DFT results

| Formula | Space group | System | expt. | Method | Remark | Result |
|---|---|---|---|---|---|---|
| orthorhombic Ti₁₃Ba₂O₂₂ | Cmce, no. 64 | - | - | r2SCAN+rVV10 | - | calculated band gap 0.0 eV |
| GaSb | Fm-3m | - | - | DFT-HSE06 | - | density of states within about 0.2 eV of the Fermi level 0.492 states/eV per atom; mean Fermi velocity 12.56 10⁵ m/s |
| triclinic C₂₄H₁₂Cl₄N₄O₂S₈ | P-1, no. 2 | at 2 gigapascals | - | rVV10 | - | calculated band gap 0.0 eV |
| tetragonal TaW₂SiMo₂ | I4/mmm, no. 139 | - | - | DFT-r2SCAN | - | calculated band gap 0.0 eV |
| C18H10O2 | P21/c | - | - | SCC-DFTB+LJ (tight binding) | - | calculated band gap 3.1 eV |
| Sc6TaO12 | R-3 | - | - | MACE-MPA-0 (machine-learned potential) | - | shear modulus (Hill average) 70.13 GPa; Young's modulus (Hill average) 183.6 GPa; elastic constant C11 246.6 GPa; elastic constant C12 116.5 GPa; elastic constant C13 109.9 GPa; elastic constant C33 274.6 GPa |
| triclinic Bi₆Se₄S₂Te₃ | P-1, no. 2 | - | - | PBE0 | - | calculated band gap 2.3 eV |
| orthorhombic ordered Ba₀.₅Ca₀.₅ZnBi₂ | Imma, no. 74 | - | - | PET-OMAD-S (machine-learned potential) | - | formation energy -0.4 eV per atom |
| monoclinic In₃Te₂S₂ | C2/m, no. 12 | - | - | MACE-MPA-0 (machine-learned potential) | without LO-TO splitting | highest zone-center phonon frequency 234 cm⁻¹ |
| BiTlF6 | Fm-3m | -1.2% uniaxial strain along [001] | - | DFT-r2SCAN | - | mean electron effective mass 0.43 electron masses |
| orthorhombic PbRb₂Te₂ | Ibam, no. 72 | (001) biaxial strain, ε = +1.5% | - | PET-OMat-S (machine-learned potential) | - | energy relative to the unstrained cell 1.606 meV/atom; mean in-plane stress, positive in tension 0.343 GPa |
| orthorhombic RhLaCd₂ | Cmcm, no. 63 | under uniaxial strain of +3% in the [010] direction, other dimensions fixed | - | PBEsol+DMFT | - | largest lasting moment of a d shell in the paramagnet 0.033 μB; largest instantaneous moment of a d shell 1.091 μB; mass enhancement of the quasiparticles 1.037 |
| tetragonal Sc₄Sb₂PSe | P4/mmm, no. 123 | - | - | mBEEF | - | volume 23 Å³ per atom |
| orthorhombic Cu₂Mg₂CsAs₃ | Pmmm, no. 47 | - | - | DFT-PBEsol | - | formation energy -0.3 eV per atom |
| tetragonal HgWO₄ (mercuric tungstate) | I4₁/a, no. 88 | - | - | DFT (LDA) | - | calculated band gap 1.9 eV |
| rhombohedral Ni₂RuSi₄ | R-3m, no. 166 | - | - | DFT-r2SCAN | - | elastic constant C33 357.6 GPa; elastic constant C44 119.3 GPa; Poisson's ratio (Hill average) 0.360 |
| orthorhombic ordered BaSi₁.₅Ge₀.₅ | Imm2, no. 44 | - | - | MS-B86bl | - | density of states within about 0.2 eV of the Fermi level 0.534 states/eV per atom |
| tetragonal Cu₂NiCo₃ | P4mm, no. 99 | (001) biaxial strain, ε = -0.5% | - | EAM (force field) | - | energy relative to the unstrained cell 0.293 meV/atom; mean in-plane stress, positive in tension -0.818 GPa |
| CaMg5ZnCu | C2 | - | - | DFT-r2SCAN | - | volume 22 Å³ per atom |
| 3R-gallium monoselenide | - | at 3 gigapascals | GaSe (R3m) at ambient pressure: band gap = 2.1 eV (Photoluminescence) | r2SCAN+rVV10 | - | calculated band gap 1.1 eV |
| triclinic ordered HfPtZn₀.₇₅Cd₀.₂₅ | P-1, no. 2 | - | - | SCAN+rVV10 | - | density of states within about 0.4 eV of the Fermi level 0.373 states/eV per atom |
| monoclinic Hg₆S₂SeTe₃ | C2/m, no. 12 | - | - | PET-OMat-S (machine-learned potential) | - | lowest optical phonon at the zone centre (negative if imaginary) -93.75 cm⁻¹ |
| C22H2F10O2Se3 | P-1 | - | - | rVV10 | - | shear modulus (Hill average) 3.32 GPa; Young's modulus (Hill average) 9.13 GPa; Poisson's ratio (Hill average) 0.376 |
| ZrRuCoAl | F-43m | - | - | DFT-PBEsol | - | bulk modulus 195 GPa |
| trigonal WGaInO₆ | P-31c, no. 163 | uniaxial [0001] strain of -0.5% | - | HSE06+BSE | - | binding energy of the lowest direct exciton 0.641 eV; energy of the lowest bright exciton 3.740 eV; refractive index at 589 nm with excitons 2.385 |
| C24H18NPS | P-1 | - | - | rVV10 | - | longest distance from N to its first shell of neighbours 1.429 Å |
| HfIr3 | Pm-3m | at 2 GPa | - | DFT (LDA) | - | density of states within about 0.2 eV of the Fermi level 0.667 states/eV per atom; mean Fermi velocity 5.268 10⁵ m/s; shear modulus (Hill average) 180.1 GPa; Young's modulus (Hill average) 457.7 GPa; elastic constant C11 487.6 GPa; elastic constant C12 255.6 GPa |
| monoclinic NbZr₂CrN₄ | C2/m, no. 12 | - | - | MACE-MPA-0 (machine-learned potential) | - | volume 11 Å³ per atom |
| Li2CaMgBr6 | R3 | on the lattice of Li2CaMgCl6 | - | vdW-DF | - | calculated band gap 4.8 eV |
| rhombohedral MgSc₂S₄ (magnesium scandium sulfide) | R-3m, no. 166 | lattice parameters set to MgAl₂S₄ values | - | r2SCAN+rVV10 | doubtful | mean electron effective mass 4.47 electron masses |
| GeS2 | P42/nmc | +1% uniaxial strain along [001] | - | rVV10 | - | energy relative to the unstrained cell 0.134 meV/atom; uniaxial stress, positive in tension 0.268 GPa |
| Sc3In2Ga2N7 | R3m | - | - | MACE-MPA-0 (machine-learned potential) | - | lowest optical phonon at the zone centre (negative if imaginary) 52.14 cm⁻¹ |